Simulation summary

crystal; space group; system; functional; remark; result; measured
monoclinic Sr₄LaO(BO₃)₃; Cm, No. 8; (010)-oriented surface; DFT-r2SCAN; perhaps lowered by a distortion; E_surf 1.9 J/m2; -
CaBe2As2; P-3m1; -; diffusion Monte Carlo on cohesion (with LDA's fixed nodes, against r2SCAN); -; cohesive energy correction ΔE_coh from diffusion quantum Monte Carlo -0.26 eV/atom; -
tetragonal KAg₉Al₂; I4₁/amd, No. 141; (110)-oriented surface; DFT-r2SCAN; -; work function Φ 3.6 eV; -
benitoite-type KCaP₃O₉; -; -; DFT-r2SCAN; -; volume 15 Å^3/atom; volume = 14.88 Å³/atom (293 K, diffraction)
triclinic Fe₁₃Ge₂; P-1, No. 2; (100)-oriented surface; DFT-PBEsol; -; work function Φ 4.5 eV; -
monoclinic V₂S₃; P2₁/m, No. 11; -; DFT-r2SCAN; -; magnetic moment 0.0 μ_B/atom; -
Sc6CoGe2; P-62m; -; DFT-r2SCAN; -; E_form -0.6 eV/atom; -
SrCa3O4; Pm-3m; (110) surface; DFT-r2SCAN; -; E_surf 1.1 J/m2; -
rhombohedral Ba₃Sc₄O₉; R-3m, No. 166; -; r2SCAN+rVV10; -; E_form -3.6 eV/atom; -
cubic Lu₃Ni₆Si₂; Im-3m, No. 229; -; DFT-r2SCAN; -; "shear modulus 83 GPa; tensile modulus 208 GPa"; -
orthorhombic TiSnSb; Fddd, No. 70; (001)-oriented surface; DFT-PBEsol; -; work function Φ 4.2 eV; -
Sc2SnSb; Cmcm; -; DFT-r2SCAN; -; "calculated density 5.56 g/cm^3; E_hull (compound itself excluded from the hull) 23 meV per atom; cohesive energy E_c 4.35 eV/atom; N(E_F) 0.375 per eV per atom"; -
tetragonal Ba₂TeF₂; I4/mmm, No. 139; -; DFT-r2SCAN; -; magnetic moment 0.0 μ_B/atom; -
orthorhombic NbNiB₂; Pnma, No. 62; -; DFT-r2SCAN; -; magnetic moment 0.0 μ_B/atom; -
monoclinic LaSb₅O₉; Cm, No. 8; -; G0W0 with spin-orbit coupling; -; calculated energy band gap 3.6 eV; -
rhombohedral Mn₂Pd₃CuIn₂; R3m, No. 160; -; PBEsol+DMFT at 600 K with a fixed double counting, paramagnetic; -; "band gap of the paramagnetic state from DMFT 0.0 eV; largest instantaneous local magnetic moment along one axis from DMFT 4.06 Bohr magnetons; max. long-lived local moment m_z (DMFT, PM phase) 3.97 Bohr magnetons"; -